First-principles data

Crystal  Space group  Case  Functional  Remark  Result  experiment
ordered AsSbSe0.5S0.5Te2  No. 10  -  r2SCAN+D3(BJ)  -  lowest optical-branch frequency at the BZ center (negative for an imaginary mode) 42.59 1/cm  -
HfPdAl2  No. 123  -  DFT-LDA  -  density of states N(E) averaged over approximately EF ± 0.2 eV 0.422 states/eV per atom; mean Fermi speed 6.047 10⁵ m/s  -
Te  Pm-3m  at 1.5 GPa  DFT (PBEsol)  -  average volume per atom 30.6 Å^3/atom  Te (P3121) at ambient pressure: volume = 33.99 Å³/atom (diffraction)
CuAu-ordered GaAlN2  P-4m2  at 16 GPa  DFT-LDA  -  calculated energy band gap 3.27 eV  -
Ti3Al  Fmmm  -  PBEsol+DMFT  -  maximum PM-phase persistent d-shell moment 0.221 Bohr magnetons; largest instantaneous d-electron local moment 1.670 Bohr magnetons; ratio of the quasiparticle effective mass to the band mass 1.216  -
Tl2SnCd2Te4  No. 12  -  DFT (PBEsol)  doubtful  ε(0) 48.3  -
Co2B  No. 140  under biaxial strain of +0.8% in the (001) plane  r2SCAN meta-GGA  without LO-TO splitting  highest-frequency Γ mode without LO–TO splitting 517 1/cm  -
CaNi4SiP2  No. 123  -  HSE06 hybrid DFT  without LO-TO splitting  highest-frequency Γ mode without LO–TO splitting 387 1/cm  -
ordered AgGaS1.5Te0.5  No. 156  lattice parameters set to In2Ga2S3Te values  HSE06+D3(BJ)  -  calculated energy band gap 0.00 eV  -
ordered CuAlSe0.5S1.5  No. 5  -  r2SCAN meta-GGA  without LO-TO splitting  highest-frequency Γ mode without LO–TO splitting 437 1/cm  -
CoAl3  No. 194  -  PET-OMat-S (machine-learned potential)  -  average volume per atom 14.1 Å^3/atom  -
Sn3Zn2SeSTe3  Cm  -  HSE06 hybrid DFT  -  calculated Eg^dir 1.136 eV  -
TiCoSi  No. 186  -  LAK  -  average volume per atom 13.4 Å^3/atom  -
La4Lu  No. 166  under 2 GPa pressure  PET-MAD-S 1.6 (machine-learned potential)  -  lowest optical-branch frequency at the BZ center (negative for an imaginary mode) -29.41 1/cm  -
Li3Tl  Fm-3m  +1% biaxial strain in the (111) plane  SCAN  -  density of states N(E) averaged over approximately EF ± 0.2 eV 0.365 states/eV per atom; mean Fermi speed 8.975 10⁵ m/s; ΔE vs. the undeformed cell 0.619 meV/atom; half-trace of the in-plane stress tensor (compression negative) 0.661 GPa  -
LaYCN2O2  No. 156  -  HSE06 hybrid DFT  -  average volume per atom 15.2 Å^3/atom  -